Computed values

Calculations on CdHgS₂ in P3m1 (at 2 GPa) with PBEsol yield a unit-cell parameter a of 4.107 angstrom, a lattice parameter c of 6.677 angstrom, a calculated density of 6.421 g/cm^3, an average distance from each atom to its closest neighbor of 2.508 angstrom, a minimum first-shell coordination distance d_min of S of 2.501 angstrom and a first-shell S bond distance (max.) of 2.524 angstrom. Calculations on SrGaSiH in P3m1 (+2% biaxial strain in the (0001) plane) with PBEsol yield a unit-cell parameter a of 4.232 angstrom, a lattice parameter c of 4.756 angstrom, a calculated density of 4.196 g/cm^3, a minimum first-shell coordination distance d_min of Sr of 2.475 angstrom and a first-shell Sr bond distance (max.) of 2.475 angstrom. As measured, unstrained SrGaSiH (P3m1) has a = 4.188, c = 5.003 Å (diffraction). Calculations on Cd₂STe in P3m1 with PBEsol yield a unit-cell parameter a of 4.351 angstrom, a lattice parameter c of 7.147 angstrom, a calculated density of 5.448 g/cm^3 and an average distance from each atom to its closest neighbor of 2.600 angstrom. With r2SCAN, we obtain for tetragonal calcium acetylide (+1.5% uniaxial deformation along [110]) a unit-cell parameter a of 3.897 angstrom, a lattice parameter c of 6.400 angstrom, a calculated density of 2.191 g/cm^3, an average distance from each atom to its closest neighbor of 1.694 angstrom, a minimum first-shell coordination distance d_min of Ca of 2.573 angstrom and a first-shell Ca bond distance (max.) of 2.849 angstrom. When unstrained CaC2 (CaC2 I, tI6, I4/mmm) is measured, a = 3.88, c = 6.37 Å. When unstrained CaC2 (tetragonal, I4/mmm) is measured, the density is 2.22 g/cm³ (298 K). Calculations on ScAu in Pm3̄m with r2SCAN yield a unit-cell parameter a of 3.387 angstrom, a calculated density of 10.34 g/cm^3, an average distance from each atom to its closest neighbor of 2.933 angstrom and an Au–neighbour distance averaged over the 8 closest atoms of 2.933 angstrom. Experiment gives ScAu (Pm-3m) a = 3.369 Å (experimental lattice constant quoted from earlier work). With PBEsol, we obtain for sodium zinc antimonide (NaZnSb) in P4/nmm (+2% (001) biaxial strain) a unit-cell parameter a of 4.482 angstrom, a lattice parameter c of 7.287 angstrom, a calculated density of 4.767 g/cm^3, an average distance from each atom to its closest neighbor of 2.908 angstrom, a minimum first-shell coordination distance d_min of Zn of 2.761 angstrom and a first-shell Zn bond distance (max.) of 2.761 angstrom. As measured, unstrained NaZnSb (P4/nmm) has a = 4.44, c = 7.49 Å (diffraction). Calculations on GeSi3 in R3m with r2SCAN yield a unit-cell parameter a of 3.883 angstrom, a lattice parameter c of 19.02 angstrom, a calculated density of 3.147 g/cm^3 and an average distance from each atom to its closest neighbor of 2.365 angstrom. With PBEsol, we obtain for CdZnTe₂ in R3m a unit-cell parameter a of 4.432 angstrom, a lattice parameter c of 21.87 angstrom, a calculated density of 5.797 g/cm^3 and an average distance from each atom to its closest neighbor of 2.677 angstrom. Calculations on NaLi2Sb in Fm-3m (at 7.5 GPa) with PBEsol yield a unit-cell parameter a of 6.401 angstrom, a calculated density of 4.018 g/cm^3, an average distance from each atom to its closest neighbor of 2.772 angstrom, a minimum first-shell coordination distance d_min of Sb of 2.772 angstrom, a first-shell Sb bond distance (max.) of 2.772 angstrom and a ΔV/V of -15.76 %. With PBEsol, we obtain for CdZnSSe in P3m1 a unit-cell parameter a of 4.047 angstrom, a lattice parameter c of 6.650 angstrom, a calculated density of 5.085 g/cm^3 and an average distance from each atom to its closest neighbor of 2.402 angstrom. With PBEsol, we obtain for chalcopyrite lithium gallium telluride in I4̄2d a unit-cell parameter a of 6.319 angstrom, a lattice parameter c of 11.76 angstrom, a calculated density of 4.693 g/cm^3 and an average distance from each atom to its closest neighbor of 2.649 angstrom. Experimentally, it has a = 6.338, c = 11.701 Å (chalcopyrite, 300 K, powder XRD). Calculations on rock-salt lithium chloride in Fm3̄m with PBEsol yield a unit-cell parameter a of 5.061 angstrom, a calculated density of 2.172 g/cm^3, an average distance from each atom to its closest neighbor of 2.530 angstrom, a minimum first-shell coordination distance d_min of Li of 2.530 angstrom and a first-shell Li bond distance (max.) of 2.530 angstrom. Experimentally, it has a = 5.14 Å (298 K) and a density of 2.068 g/cm³ (single crystal, 295 K). Calculations on WC-type NbN in P-6m2 (at 4.5 GPa) with PBEsol yield a unit-cell parameter a of 2.921 angstrom, a lattice parameter c of 2.846 angstrom, a calculated density of 8.440 g/cm^3, an average distance from each atom to its closest neighbor of 2.207 angstrom, a minimum first-shell coordination distance d_min of Nb of 2.207 angstrom and a first-shell Nb bond distance (max.) of 2.207 angstrom. Measurements on NbN (WC type, P-6m2) at ambient pressure find a = 2.95 Å (Nb-rich limit of homogeneity range). Measurements on NbN (phase not stated) at ambient pressure find a density of 8.4 g/cm³ (298 K). Calculations on wurtzite indium(III) nitride in P6₃mc (+1.5% (0001) biaxial strain) with PBEsol yield a unit-cell parameter a of 3.584 angstrom, a lattice parameter c of 5.634 angstrom, a calculated density of 6.827 g/cm^3, an average distance from each atom to its closest neighbor of 2.168 angstrom, a minimum first-shell coordination distance d_min of In of 2.168 angstrom and a first-shell In bond distance (max.) of 2.169 angstrom. Measurements on unstrained InN (P63mc) find a = 3.533, c = 5.692 Å and a density of 6.81 g/cm³ (298 K). With PBEsol, we obtain for kotulskite (palladium monotelluride) in P6₃/mmc (-2.4% uniaxial deformation along [0001]) a unit-cell parameter a of 4.192 angstrom, a lattice parameter c of 5.478 angstrom, a calculated density of 9.323 g/cm^3, an average distance from each atom to its closest neighbor of 2.760 angstrom, a minimum first-shell coordination distance d_min of Te of 2.781 angstrom and a first-shell Te bond distance (max.) of 2.781 angstrom. Experimentally, unstrained PdTe (NiAs type, P63/mmc) has a = 4.135, c = 5.674 Å. Experimentally, unstrained PdTe (kotulskite, nickeline type, P63/mmc) has a density of 9.18 g/cm³. With PBEsol, we obtain for zinc-blende aluminum arsenide in F4̄3m (at 2 GPa) a unit-cell parameter a of 5.632 angstrom, a calculated density of 3.789 g/cm^3, an average distance from each atom to its closest neighbor of 2.439 angstrom, a minimum first-shell coordination distance d_min of As of 2.439 angstrom, a first-shell As bond distance (max.) of 2.439 angstrom and a ΔV/V of -2.579 %. In the lab, AlAs (zincblende, F-43m) at ambient pressure shows a = 5.661 Å (298 K) and a density of 3.7 g/cm³ (298 K). Calculations on Ti₂Sn in P6₃/mmc with PBEsol yield a unit-cell parameter a of 4.693 angstrom, a lattice parameter c of 5.568 angstrom, a calculated density of 6.707 g/cm^3 and an average distance from each atom to its closest neighbor of 2.734 angstrom. Experimentally, it has a = 4.65 Å (hP6). With PBEsol, we obtain for cubic gallium(III) arsenide a unit-cell parameter a of 5.661 angstrom, a calculated density of 5.297 g/cm^3 and an average distance from each atom to its closest neighbor of 2.451 angstrom. Experimentally, it has a = 5.65 Å (unstrained) and a density of 5.3 g/cm³ (zincblende, 300 K). Calculations on hexagonal zinc(II) sulfide (at 4 GPa) with PBEsol yield a unit-cell parameter a of 3.720 angstrom, a lattice parameter c of 6.117 angstrom, a calculated density of 4.415 g/cm^3, an average distance from each atom to its closest neighbor of 2.283 angstrom, a minimum first-shell coordination distance d_min of S of 2.283 angstrom and a first-shell S bond distance (max.) of 2.285 angstrom. When ZnS (wurtzite 2H, P63mc) at ambient pressure is measured, the density is 4.09 g/cm³ (X-ray density). When ZnS (wurtzite, P63mc) at ambient pressure is measured, a = 3.811, c = 6.234 Å (artificial material, X-ray diffraction). With PBEsol, we obtain for Pt2Al3 in P-3m1 a unit-cell parameter a of 4.203 angstrom, a lattice parameter c of 5.187 angstrom, a calculated density of 9.857 g/cm^3 and an average distance from each atom to its closest neighbor of 2.515 angstrom. Measurements on it find a = 4.209 Å (hexagonal). Measurements on Pt2Al3 (phase not stated) find a density of 9.862 g/cm³ (phase stable below 1794 K, X-ray). Calculations on silicon carbide (SiC) in P3m1 (-1.5% (0001) biaxial strain) with PBEsol yield a unit-cell parameter a of 3.035 angstrom, a lattice parameter c of 7.858 angstrom, a calculated density of 3.187 g/cm^3, an average distance from each atom to its closest neighbor of 1.781 angstrom, a minimum first-shell coordination distance d_min of C of 1.598 angstrom and a first-shell C bond distance (max.) of 1.882 angstrom. Measurements on unstrained SiC (6H, P63mc) find a density of 3.21 g/cm³. With PBEsol, we obtain for hexagonal close-packed yttrium (+1% (0001) biaxial strain) a unit-cell parameter a of 3.634 angstrom, a lattice parameter c of 5.565 angstrom, a calculated density of 4.640 g/cm^3, an average distance from each atom to its closest neighbor of 3.485 angstrom, a minimum first-shell coordination distance d_min of Y of 3.485 angstrom and a first-shell Y bond distance (max.) of 3.634 angstrom. When unstrained Y (hcp, P63/mmc) is measured, the density is 4.469 g/cm³ (300 K). When unstrained Y (α-Y, Mg type, P63/mmc) is measured, a = 3.648, c = 5.732 Å. Calculations on GaAl₂N₃ in P3m1 (-1% (0001) biaxial strain) with PBEsol yield a unit-cell parameter a of 3.094 angstrom, a lattice parameter c of 7.686 angstrom, a calculated density of 4.318 g/cm^3, an average distance from each atom to its closest neighbor of 1.894 angstrom, a minimum first-shell coordination distance d_min of Al of 1.885 angstrom and a first-shell Al bond distance (max.) of 1.896 angstrom. With PBEsol, we obtain for B2 MgTl a unit-cell parameter a of 3.617 angstrom, a calculated density of 8.022 g/cm^3 and an average distance from each atom to its closest neighbor of 3.133 angstrom. In experiments on MgTl (Pm-3m), a = 3.635 Å (CsCl type (B2)). Calculations on InAl₂N₃ in P3m1 with PBEsol yield a unit-cell parameter a of 3.227 angstrom, a lattice parameter c of 8.011 angstrom, a calculated density of 4.844 g/cm^3, an average distance from each atom to its closest neighbor of 1.922 angstrom, a minimum first-shell coordination distance d_min of N of 1.861 angstrom and a first-shell N bond distance (max.) of 2.167 angstrom. Calculations on Mg2Si in Fm-3m (-2.4% uniaxial strain along [111]) with r2SCAN yield a unit-cell parameter a of 6.295 angstrom, a calculated density of 2.043 g/cm^3, an average distance from each atom to its closest neighbor of 2.685 angstrom, a minimum first-shell coordination distance d_min of Mg of 2.685 angstrom, a first-shell Mg bond distance (max.) of 2.740 angstrom and a mean strain normal to the load axis of 0.417 %. As measured, unstrained Mg2Si (Fm-3m) has a = 6.338 Å (300 K). As measured, unstrained Mg2Si (fluorite, Fm-3m) has a density of 1.94 g/cm³ (293 K). With r2SCAN, we obtain for D022 vanadium trialuminide (+1.5% uniaxial deformation along [110]) a unit-cell parameter a of 3.771 angstrom, a lattice parameter c of 8.219 angstrom, a calculated density of 3.748 g/cm^3, an average distance from each atom to its closest neighbor of 2.646 angstrom, a minimum first-shell coordination distance d_min of V of 2.646 angstrom and a first-shell V bond distance (max.) of 2.789 angstrom. When unstrained VAl3 (I4/mmm) is measured, a = 3.777, c = 8.324 Å (powder X-ray diffraction). With PBEsol, we obtain for T2-MgAl₂C₂ (+0.8% (112̄0) biaxial strain) a unit-cell parameter a of 3.392 angstrom, a lattice parameter c of 5.818 angstrom, a calculated density of 2.946 g/cm^3, an average distance from each atom to its closest neighbor of 2.105 angstrom, a minimum first-shell coordination distance d_min of C of 2.006 angstrom and a first-shell C bond distance (max.) of 2.209 angstrom. In experiments on unstrained MgAl2C2 (P-3m1), a = 3.377, c = 5.807 Å (single crystal, single-crystal X-ray diffraction). With PBEsol, we obtain for CoNiSi₂ in P4/mmm a unit-cell parameter a of 2.770 angstrom, a lattice parameter c of 5.550 angstrom, a calculated density of 6.778 g/cm^3 and an average distance from each atom to its closest neighbor of 2.392 angstrom. With PBEsol, we obtain for sodium indate (NaInO₂) in R3̄m a unit-cell parameter a of 3.245 angstrom, a lattice parameter c of 16.39 angstrom, a calculated density of 5.659 g/cm^3, an average distance from each atom to its closest neighbor of 2.267 angstrom, a minimum first-shell coordination distance d_min of In of 2.210 angstrom and a first-shell In bond distance (max.) of 2.210 angstrom. In the lab, it shows a = 3.235 Å (rhombohedral delafossite, hexagonal setting). With PBEsol, we obtain for AlB2-type tantalum diboride (-2% (112̄0) biaxial strain) a unit-cell parameter a of 3.051 angstrom, a lattice parameter c of 3.215 angstrom, a calculated density of 12.78 g/cm^3, an average distance from each atom to its closest neighbor of 1.955 angstrom, a minimum first-shell coordination distance d_min of Ta of 2.375 angstrom and a first-shell Ta bond distance (max.) of 2.406 angstrom. In experiments on unstrained TaB2 (hexagonal, P6/mmm), a = 3.085 Å and the density is 12.54 g/cm³ (theoretical density). With r2SCAN, we obtain for LaAuGe in P6₃mc a unit-cell parameter a of 4.487 angstrom, a lattice parameter c of 8.233 angstrom, a calculated density of 9.451 g/cm^3, an average distance from each atom to its closest neighbor of 2.804 angstrom, a minimum first-shell coordination distance d_min of Ge of 2.604 angstrom and a first-shell Ge bond distance (max.) of 2.604 angstrom. In experiments on it, a = 4.462, c = 8.161 Å (diffraction).